DFT results

According to DFT-PBEsol, the Cs2IrCl6(111) surface (Fm-3m, No. 225) (film 5.8 angstroms in thickness) has a mean distance to the nearest neighbour of 2.586 Å, a distance between the film's outermost nuclei of 2.705 Å and a shortest distance between two atoms of 2.323 Å.

According to DFT-PBE, TiVO4 (Cmmm, No. 65) has a net magnetic moment of 0.17 μB/atom.

According to AM05, Cs8Mg4SbAs3I4 (P1) (remark: doubtful: it includes the strain energy of another functional's geometry) has a formation energy of -0.97 eV/atom.

At the DFT-PBEsol level, ordered LiGaSi0.5Ge0.5 (P-4m2, No. 115) shows a bulk modulus of 60 GPa.

According to SevenNet-l3i5 (machine-learned potential), Y2NiPtSb2 (P-4m2, No. 115) has an elastic Debye temperature of 243.6 K.

According to DFT (LDA), ordered MoS0.75Se1.25 (Pm, No. 6) has a calculated band gap of 0.74 eV.

According to DFT-PBEsol, the (100) surface of Zr3Ga2 (P4/mbm) (10.9 Å film) has a work function of 3.75 eV.

According to PET-OMat-S (machine-learned potential), CdSnS3 (R3m, No. 160) (remark: doubtful: it includes the strain energy of another functional's geometry) has a formation energy of -0.28 eV/atom.

At the DFT-PBEsol level, Fe2B (I4/mcm, No. 140) shows a formation energy of -0.38 eV/atom. Measurements on it find a formation enthalpy of -71 kJ/mol.

According to PBE+U, Mn2VPO7 (Cm, No. 8) has a largest spin moment on one atom of 4.662 μB and an energy of mixing from Mn2V2O7 and Mn2P2O7 in the C2/m structure of -13.03 meV/atom.

At the DFT-HSE06 level, ordered Hf0.5Ti0.5VO4 (P1, No. 1) shows a net magnetic moment of 0.17 μB/atom.

At the Stillinger-Weber (force field) level, Cd2Zn3S4Se (R3m) shows an elastic constant C44 of 34.83 GPa.

At the DFT-PBEsol level, β-Co shows a volume of 10.4 Å³/atom. Experimentally, Co (Fm-3m) has a volume of 11.13 Å³/atom (diffraction).

At the PW91 level, the Ge5Si(010) surface (Imm2, No. 44) (H-passivated thin film, t = 6.1 Å) shows a calculated smallest direct gap of 1.502 eV.

At the DFT-PBEsol level, the (0001) surface of Sc2O3 (R-3c) (7.1 Å film) shows a mean distance to the nearest neighbour of 2.021 Å, a distance between the film's outermost nuclei of 4.594 Å and a shortest distance between two atoms of 1.949 Å.

At the DFT-r2SCAN level, Si2CGe (R3m, No. 160) shows a density of states within about 0.2 eV of the Fermi level of 0.166 states/eV per atom.

At the DFT-r2SCAN level, the (100) surface of D023 ZrAl3 (I4/mmm) (4.0 Å film) shows a work function of 4.01 eV. When ZrAl3 (phase not stated) is measured, the work function is 3.31 eV (1400 K, approximate).

At the HSE06@PBE level, the GaInO3(11-20) surface (R3c, No. 161) (film 10.5 angstroms in thickness) shows an electron affinity of 5.30 eV.

According to LDA (VWN), TlIn (R-3m, No. 166) has a density of states within about 0.2 eV of the Fermi level of 0.509 states/eV per atom and a mean Fermi velocity of 11.23 10⁵ m/s.

According to DFT-PBE, a (11-20) surface slab of AlBN2 (approximately 7 Å thick, indexed in the ordered unit cell, with Sc on the outermost Al sites) has a calculated band gap of 1.88 eV.

At the DFT-r2SCAN level, the ordered PbS0.5Se0.5(100) surface (P4/nmm, No. 129) (film 8.6 angstroms in thickness) shows an ionization energy of 4.69 eV.

According to DFT-PBEsol, Hf2Zr4TiNbO16 (Imm2, No. 44) has a mean distance from Nb to its 6 nearest neighbours of 2.016 Å.

According to SevenNet-l3i5 (machine-learned potential), a neutral N-site vacancy (site 1 of 2) in beta-Si3N4 (silicon-rich, 42 atoms/cell) has a formation energy of 2.95 eV.

According to HSE03, a free-standing 2D crystal of ZrS3 has a calculated band gap of 1.76 eV.